Calculated properties

| Compound | Symmetry | Case | Method | Remark | Mean atomic volume [Å3/atom] | measured |
|---|---|---|---|---|---|---|
| AgAl3 | #65 | - | DFT (r2SCAN) | - | 16.3 | - |
| carbon | #227 | - | CHGNet 0.3.0 (machine-learned potential) | - | 5.7 | volume 5.67 Å³/atom (323 K, diffraction) |
| La2NiSi6 | #38 | - | PET-OMat-S (machine-learned potential) | - | 19.6 | - |
| AlGaMgO4 | #160 | - | DFT (PBE) | - | 10.6 | - |
| W2Mo2SeS7 | #8 | - | PBE+D3(BJ) | - | 17.6 | - |
| WZ gallium(III) arsenide | - | biaxially strained by -3% in the (0001) plane | DFT (PBE) | - | 22.6 | unstrained GaAs (F-43m): volume 22.59 Å³/atom (diffraction) |
| tungsten mononitride | #186 | - | DFT (PBEsol) | - | 11.6 | WN (P-6m2): volume 10.23 Å³/atom (diffraction) |
| Ti2Ta | #156 | - | PET-MAD-S 1.6 (machine-learned potential) | - | 17.4 | - |
| Cu2ZnSnSSe3 | #8 | biaxially strained by +3% in the (001) plane | DFT (r2SCAN) | - | 22.7 | - |
| delafossite silver nickel oxide | #166 | - | PET-OMat-S (machine-learned potential) | - | 12.0 | volume 11.45 Å³/atom (diffraction) |
| A15 Ti3Au | - | biaxially strained by +1.6% in the (001) plane | SCAN | - | 16.4 | unstrained Ti3Au (Pm-3n): volume 16.54 Å³/atom (diffraction) |
| MgSbF5 | #14 | biaxially strained by +0.8% in the (010) plane | DFT (LDA) | - | 13.2 | - |
| YInAlAs3 | #107 | - | DFT (PBEsol) | - | 21.8 | - |
| LiMnSnO4 | #26 | non-spin-polarized | DFT (PBEsol) | - | 10.5 | - |
| Bi2Sb2S3Te3 | #12 | - | PBE+D3(BJ) | - | 28.9 | - |
| GeSO3 | #11 | - | DFT (LDA) | doubtful: it relaxed to a cell whose proportions differ from the given one's by over 8% | 12.3 | - |